With DFT-PBEsol, we obtain for ordered AlSb₀.₂₅As₀.₇₅ (P2₁, No. 4) a VRH shear modulus G of 38.00 GPa, a Hill-averaged Young's modulus of 95.45 GPa, an E_mix (ref. AlAs and AlSb, both Pa3̄) of 16.46 meV/atom, a Poisson's ratio νH in the Hill approximation of 0.256, an empirical Vickers hardness estimate of 5.738 GPa and a longitudinal wave velocity of the polycrystalline aggregate of 5.216 km/s.
With PET-OMat-S (machine-learned potential), we obtain for CdMg₂Se₆Zn₃ (P1, No. 1) a VRH shear modulus G of 20.24 GPa, a Hill-averaged Young's modulus of 53.43 GPa, a max. Γ phonon freq. (computed cell) of 275.3 cm^-1, an E_mix (ref. MgZn₂Se₃ and MgCd₂Se₃, both Cmc21) of 3.634 meV/atom, a Poisson's ratio νH in the Hill approximation of 0.320 and a longitudinal wave velocity of the polycrystalline aggregate of 4.132 km/s.
Calculations on TeO3 (R-3c) with DFT-PBEsol yield a VRH shear modulus G of 100.5 GPa, a Hill-averaged Young's modulus of 224.9 GPa, an elastic stiffness constant C11 of 200.2 GPa, an elastic stiffness constant C12 of -17.62 GPa, an elastic stiffness constant C13 of 82.54 GPa and an elastic stiffness constant C33 of 259.4 GPa.
With SevenNet-0 (machine-learned potential), we obtain for AuF₅Sr (P1̄, No. 2) a VRH shear modulus G of 11.36 GPa, a Hill-averaged Young's modulus of 28.47 GPa, a Poisson's ratio νH in the Hill approximation of 0.253, a longitudinal wave velocity of the polycrystalline aggregate of 2.700 km/s, a vt (polycrystal) of 1.552 km/s and a Debye temperature ΘD from the average sound velocity of 192.0 K.
Calculations on Mo₂TaTi (F4̄3m, No. 216) with PET-OMAD-S (machine-learned potential) yield a VRH shear modulus G of 46.53 GPa, a Hill-averaged Young's modulus of 129.4 GPa, an elastic stiffness constant C11 of 276.6 GPa, an elastic stiffness constant C12 of 156.0 GPa, an elastic stiffness constant C44 of 39.10 GPa and a Poisson's ratio νH in the Hill approximation of 0.390.
Calculations on Ga₂In₂SeTe₅ (Cm, No. 8) with rVV10 yield a VRH shear modulus G of 10.47 GPa, a Hill-averaged Young's modulus of 27.95 GPa, a max. Γ phonon freq. (computed cell) of 214.6 cm^-1, an E_mix (ref. InGaSe₃ and InGaTe₃, both Cmc21) of 17.17 meV/atom and a Poisson's ratio νH in the Hill approximation of 0.335.
With MACE-MPA-0 (machine-learned potential), we obtain for WCu5 (R32) a VRH shear modulus G of 53.58 GPa, a Hill-averaged Young's modulus of 146.5 GPa, an elastic stiffness constant C11 of 281.6 GPa, an elastic stiffness constant C12 of 174.7 GPa, an elastic stiffness constant C13 of 120.4 GPa and an elastic stiffness constant C33 of 269.7 GPa.
Calculations on GaN₆Sc₅ (Cm, No. 8) with DFT-PBEsol yield a VRH shear modulus G of 45.41 GPa, a Hill-averaged Young's modulus of 123.9 GPa, a max. Γ phonon freq. (computed cell) of 609.3 cm^-1, an E_mix (ref. GaN and ScN, both F4̄3m) of 36.83 meV/atom, a Poisson's ratio νH in the Hill approximation of 0.364 and a longitudinal wave velocity of the polycrystalline aggregate of 7.462 km/s.
With PET-OMAD-S (machine-learned potential), we obtain for magnesite (CMgO₃) (R3̄c, No. 167) (at 10 GPa) a VRH shear modulus G of 85.24 GPa, a Hill-averaged Young's modulus of 216.8 GPa, an elastic stiffness constant C11 of 339.2 GPa, an elastic stiffness constant C12 of 104.2 GPa, an elastic stiffness constant C13 of 94.73 GPa and an elastic stiffness constant C33 of 202.4 GPa. In experiments on CMgO3 (R-3c) at ambient pressure, the C11 is 260.3 GPa (Brillouin spectroscopy), the C12 is 75.6 GPa (ultrasonic) and the C13 is 58.8 GPa (ultrasonic). In experiments on CMgO3 (magnesite, R-3c) at ambient pressure, the shear modulus is 68 GPa, the Young's modulus is 169.7 GPa and the C33 is 156 GPa (298 K).
With PET-OMat-S (machine-learned potential), we obtain for CuInSn (Ima2, No. 46) a VRH shear modulus G of 20.98 GPa, a Hill-averaged Young's modulus of 56.33 GPa, a Poisson's ratio νH in the Hill approximation of 0.342, a longitudinal wave velocity of the polycrystalline aggregate of 3.325 km/s, a vt (polycrystal) of 1.628 km/s and a Debye temperature ΘD from the average sound velocity of 198.1 K.
With PET-OMat-S (machine-learned potential), we obtain for FeY₃Zn₂ (P4/mmm, No. 123) a VRH shear modulus G of 17.80 GPa, a Hill-averaged Young's modulus of 47.17 GPa, an elastic stiffness constant C11 of 76.64 GPa, an elastic stiffness constant C12 of 23.58 GPa, an elastic stiffness constant C13 of 32.46 GPa and an elastic stiffness constant C33 of 74.90 GPa.
With SevenNet-0 (machine-learned potential), we obtain for Rh₃Ru (P6̄m2, No. 187) a VRH shear modulus G of 54.16 GPa, a Hill-averaged Young's modulus of 151.8 GPa, an elastic stiffness constant C11 of 323.9 GPa, an elastic stiffness constant C12 of 219.7 GPa, an elastic stiffness constant C13 of 214.8 GPa and an elastic stiffness constant C33 of 358.9 GPa.
Calculations on Rh2ZnSi (P4/mmm) with MACE-MPA-0 (machine-learned potential) yield a VRH shear modulus G of 69.70 GPa, a Hill-averaged Young's modulus of 186.4 GPa, an elastic stiffness constant C11 of 324.6 GPa, an elastic stiffness constant C12 of 151.4 GPa, an elastic stiffness constant C13 of 155.9 GPa and an elastic stiffness constant C33 of 198.0 GPa.
With PET-OMat-S+D3(BJ) (machine-learned potential), we obtain for CdMgO₅Zn₃ (R3m, No. 160) a VRH shear modulus G of 35.98 GPa, a Hill-averaged Young's modulus of 98.23 GPa, an elastic stiffness constant C11 of 177.6 GPa, an elastic stiffness constant C12 of 91.76 GPa, an elastic stiffness constant C13 of 84.56 GPa and an elastic stiffness constant C33 of 218.7 GPa.
Calculations on ordered Cs₀.₅Rb₁.₅Te (P4̄m2, No. 115) with SevenNet-l3i5+D3(BJ) (machine-learned potential) yield a VRH shear modulus G of 4.68 GPa, a Hill-averaged Young's modulus of 12.45 GPa, an elastic stiffness constant C11 of 18.38 GPa, an elastic stiffness constant C12 of 9.70 GPa, an elastic stiffness constant C13 of 8.76 GPa and an elastic stiffness constant C33 of 19.39 GPa.
Calculations on double perovskite CaF₆He₂Zr with DFT-PBEsol yield a VRH shear modulus G of 24.26 GPa, a Hill-averaged Young's modulus of 64.05 GPa, an elastic stiffness constant C11 of 153.3 GPa, an elastic stiffness constant C12 of 12.33 GPa and an elastic stiffness constant C44 of 9.55 GPa.
With DFT-r2SCAN, we obtain for ordered Si₁.₅Sn₀.₅O₃ (R3̄m, No. 166) a VRH shear modulus G of 83.40 GPa, a Hill-averaged Young's modulus of 208.3 GPa, a Poisson's ratio νH in the Hill approximation of 0.249, a longitudinal wave velocity of the polycrystalline aggregate of 7.586 km/s and a vt (polycrystal) of 4.388 km/s.
Calculations on ordered Cd₀.₈₇₅Hg₀.₁₂₅Se (P3m1, No. 156) with PET-MAD-S 1.6 (machine-learned potential) yield a VRH shear modulus G of 15.83 GPa, a Hill-averaged Young's modulus of 42.79 GPa, an elastic stiffness constant C11 of 71.09 GPa, an elastic stiffness constant C12 of 38.26 GPa, an elastic stiffness constant C13 of 34.49 GPa and an elastic stiffness constant C33 of 75.99 GPa.
With PET-MAD-S 1.6 (machine-learned potential), we obtain for Cd₂SeTe₃Zn₂ (Cm, No. 8) a VRH shear modulus G of 18.62 GPa, a Hill-averaged Young's modulus of 48.95 GPa, a Poisson's ratio νH in the Hill approximation of 0.315, a longitudinal wave velocity of the polycrystalline aggregate of 3.495 km/s, a vt (polycrystal) of 1.817 km/s and a Debye temperature ΘD from the average sound velocity of 194.7 K.
With DFT-PBEsol, we obtain for Ba₂NiO₆Sb (Fm3̄m, No. 225) a VRH shear modulus G of 91.32 GPa, a Hill-averaged Young's modulus of 228.1 GPa, an elastic stiffness constant C11 of 255.8 GPa, an elastic stiffness constant C12 of 98.96 GPa, an elastic stiffness constant C44 of 101.1 GPa and a Poisson's ratio νH in the Hill approximation of 0.249.
Calculations on vacancy-ordered double perovskite Br₆Cs₂Zr (Fm3̄m, No. 225) with rVV10 yield a VRH shear modulus G of 8.00 GPa, a Hill-averaged Young's modulus of 20.74 GPa, a max. Γ phonon freq. (computed cell) of 215.3 cm^-1, a Poisson's ratio νH in the Hill approximation of 0.296, a longitudinal wave velocity of the polycrystalline aggregate of 2.502 km/s and a vt (polycrystal) of 1.346 km/s.
Calculations on I₂SSr₄Te (P2/m, No. 10) with PET-OMat-S (machine-learned potential) yield a VRH shear modulus G of 14.65 GPa, a Hill-averaged Young's modulus of 36.84 GPa, a Poisson's ratio νH in the Hill approximation of 0.258, a longitudinal wave velocity of the polycrystalline aggregate of 3.164 km/s, a vt (polycrystal) of 1.808 km/s and a Debye temperature ΘD from the average sound velocity of 182.2 K.
Calculations on Ag₅Zr (P4/mmm, No. 123) with PET-OMat-S (machine-learned potential) yield a VRH shear modulus G of 25.12 GPa, a Hill-averaged Young's modulus of 68.76 GPa, an elastic stiffness constant C11 of 109.6 GPa, an elastic stiffness constant C12 of 74.26 GPa, an elastic stiffness constant C13 of 78.54 GPa and an elastic stiffness constant C33 of 104.0 GPa.
With DFT-PBEsol, we obtain for MgCdHg3S5 (R3m) a VRH shear modulus G of 16.44 GPa, a Hill-averaged Young's modulus of 45.16 GPa, an elastic stiffness constant C11 of 88.80 GPa, an elastic stiffness constant C12 of 49.62 GPa and an elastic stiffness constant C13 of 42.41 GPa.
Calculations on AlNb₂O₈Ti (C222, No. 21) with MACE-MPA-0 (machine-learned potential) yield a VRH shear modulus G of 49.95 GPa, a Hill-averaged Young's modulus of 135.6 GPa, a max. Γ phonon freq. (computed cell) of 686.9 cm^-1, an E_mix (ref. TiNbO₄ and AlNbO₄, both I4̄m2) of -15.00 meV/atom, a Poisson's ratio νH in the Hill approximation of 0.357 and a longitudinal wave velocity of the polycrystalline aggregate of 7.170 km/s.
With PET-OMat-S (machine-learned potential), we obtain for AsNb₂P₃Ta₂ (Pmm2, No. 25) a VRH shear modulus G of 104.6 GPa, a Hill-averaged Young's modulus of 264.6 GPa, a Poisson's ratio νH in the Hill approximation of 0.265, a longitudinal wave velocity of the polycrystalline aggregate of 6.021 km/s, a vt (polycrystal) of 3.404 km/s and a Debye temperature ΘD from the average sound velocity of 443.1 K.
Calculations on B1 ClRb with DFT-r2SCAN yield a VRH shear modulus G of 8.35 GPa, a Hill-averaged Young's modulus of 21.50 GPa, an elastic stiffness constant C11 of 40.70 GPa, an elastic stiffness constant C12 of 4.97 GPa, an elastic stiffness constant C44 of 4.74 GPa and a Poisson's ratio νH in the Hill approximation of 0.288. Measurements on it find a shear modulus of 7.75 GPa (rock salt, 298 K, Hill average of single-crystal elastic constants, ultrasonic pulse), a Young's modulus of 21 GPa (cubic, polycrystal, 293 K), a C11 of 36.24 GPa (cubic, single crystal, 300 K), a C12 of 6.2 GPa (rock salt, single crystal), a C44 of 4.7 GPa (rock salt, single crystal) and a Poisson's ratio of 0.295 (rock salt, 298 K, Hill average of single-crystal elastic constants, ultrasonic pulse).
With rVV10, we obtain for ordered WS₀.₅Te₁.₅ (P3̄m1, No. 164) a VRH shear modulus G of 29.94 GPa, a Hill-averaged Young's modulus of 73.40 GPa, an elastic stiffness constant C11 of 142.8 GPa, an elastic stiffness constant C12 of 28.47 GPa, an elastic stiffness constant C13 of 13.90 GPa and an elastic stiffness constant C33 of 52.85 GPa.
With PET-MAD-S 1.6 (machine-learned potential), we obtain for CaF₆K₂Mg (Fm3̄m, No. 225) a VRH shear modulus G of 31.80 GPa, a Hill-averaged Young's modulus of 81.80 GPa, an elastic stiffness constant C11 of 134.8 GPa, an elastic stiffness constant C12 of 28.15 GPa, an elastic stiffness constant C44 of 22.20 GPa and a Poisson's ratio νH in the Hill approximation of 0.286.
With DFT-PBEsol, we obtain for In3Ga2Al2As7 (R3m) a VRH shear modulus G of 33.36 GPa, a Hill-averaged Young's modulus of 85.03 GPa, an elastic stiffness constant C11 of 112.4 GPa, an elastic stiffness constant C12 of 39.86 GPa, an elastic stiffness constant C13 of 34.25 GPa and an elastic stiffness constant C33 of 124.3 GPa.
Calculations on YLa2Ga3 (P4/mmm) with MACE-MPA-0 (machine-learned potential) yield a VRH shear modulus G of 24.92 GPa, a Hill-averaged Young's modulus of 65.34 GPa, an elastic stiffness constant C11 of 74.44 GPa, an elastic stiffness constant C12 of 45.54 GPa, an elastic stiffness constant C13 of 49.93 GPa and an elastic stiffness constant C33 of 80.96 GPa.
With DFT-r2SCAN, we obtain for PtInSn (F-43m) a VRH shear modulus G of 33.65 GPa, a Hill-averaged Young's modulus of 91.48 GPa, a max. Γ phonon freq. (computed cell) of 164.6 cm^-1, a Poisson's ratio νH in the Hill approximation of 0.359, a longitudinal wave velocity of the polycrystalline aggregate of 3.789 km/s and a vt (polycrystal) of 1.775 km/s.